First-principles data

- vacancy-ordered double perovskite rubidium hexachlorostannate(IV) (Fm-3m, No. 225): PBE0@PBE calculated energy gap 4.63 eV [experimental value: optical gap = 4.42 eV (powder, diffuse reflectance)]
- monoclinic Mo3S4SeTe (Cm, No. 8): r²SCAN+rVV10 calculated energy gap 0.92 eV
- ZnSe (zinc(II) selenide), thin (110)-oriented layer, thickness of about 8 Å, with substitution of the outermost Se by Te: revTPSS calculated energy gap 1.89 eV
- LiCoF4 (P21/c), (010) surface, 4.8 Å film: HSE06 (remark: not the ground state) calculated energy gap 4.12 eV
- tetragonal HgCs2O2 (I4/mmm, No. 139), (110)-oriented surface, film thickness 12.8 Å: HSE06@PBE calculated energy gap 3.54 eV
- tetragonal Pb2ZrTiO6 (lead zirconate titanate 50/50) (P4mm, No. 99): PBE0 calculated energy gap 4.52 eV
- hexagonal Cu5W (P6_322, No. 182), (10-10)-oriented surface, film thickness 3.9 Å: PBEsol calculated energy gap 0.00 eV
- rhombohedral Sr2NI (strontium nitride iodide) (R-3m, No. 166), (11-20)-oriented surface, film thickness 7.9 Å: PBEsol calculated energy gap 1.01 eV
- trigonal Au3CsS2 (P-3m1, No. 164): GW (G₀W₀@PBE) calculated energy gap 3.26 eV
- monoclinic Ni2FeCo3P4 (Pm, No. 6): PBEsol calculated energy gap 0.00 eV
- Ge2STe (R3m), (11-20) surface, 8.0 Å film: PBEsol calculated energy gap 0.74 eV
- beta-trisilicon tetranitride (P6_3/m, No. 176), (0001)-oriented surface, film thickness 7.3 Å: r2SCAN calculated energy gap 2.36 eV [experimental value: bulk Si3N4 (amorphous): band gap = 5.0 eV (approximate value)]
- orthorhombic PdPtGe2 (Pmc2_1, No. 26), (010)-oriented surface, film thickness 12.3 Å: PBEsol calculated energy gap 0.00 eV
- InAlAsSb (P3m1), (11-20) surface, 10.8 Å film: LDA calculated energy gap 0.86 eV
- W2GeSi3, (010) film, about 12 Å thick ({110} on the underlying tetragonal axes): PBE calculated energy gap 0.00 eV
- AlCu (R-3m), (10-10) surface, 4.8 Å film: revPBE calculated energy gap 0.00 eV [experimental value: bulk AlCu (C2/m): band gap = 0 eV (metallic, no gap)]
- rhombohedral NaBiS2 (sodium bismuth disulfide) (R-3m, No. 166): PBE+D3(BJ) calculated energy gap 1.50 eV [experimental value: NaBiS2 (alloy, Fm-3m): band gap = 1.4 eV (nanostructure, optical absorption)]
- Ga3AlO6 (R3): PBE calculated energy gap 3.07 eV [experimental value: Al0.5Ga1.5O3 (alloy, monoclinic beta, C2/m): band gap = 5.15 eV (film, XPS energy loss onset)]
- orthorhombic AIS, (010)-oriented surface, film thickness 8.2 Å: LDA calculated energy gap 1.21 eV [experimental value: bulk AgInS2 (Pna21): band gap = 1.94 eV (powder, diffuse reflectance)]
- Ba3Cd2Sb4 (C2/m), (010) surface, 4.9 Å film: PBE calculated energy gap 0.52 eV
- wurtzite HgS (P63mc), (10-10) surface, 14.7 Å film: PBE (remark: doubtful) calculated energy gap 0.29 eV [experimental value: bulk HgS (cinnabar (alpha), P3121): band gap = 2.1 eV (direct)]
- 2H-Si0.5Ge0.5: LDA calculated energy gap 0.35 eV [experimental value: Si0.5Ge0.5 (alloy, amorphous): optical gap = 1.43 eV (film, hydrogenated a-Si,Ge:H, about 50 at.% Ge, magnetron sputtered, Tauc plot)]
- rhombohedral ordered In0.5Ga0.5Se (R3m, No. 160): PBE0@PBE calculated energy gap 1.52 eV
- 4H-tin(IV) sulfide (P6_3mc, No. 186), isolated sheet, number of layers: 3: LDA calculated energy gap 1.15 eV [experimental value: bulk SnS2 (4-layer polytype, P63mc): band gap = 2.22 eV (optical absorption)]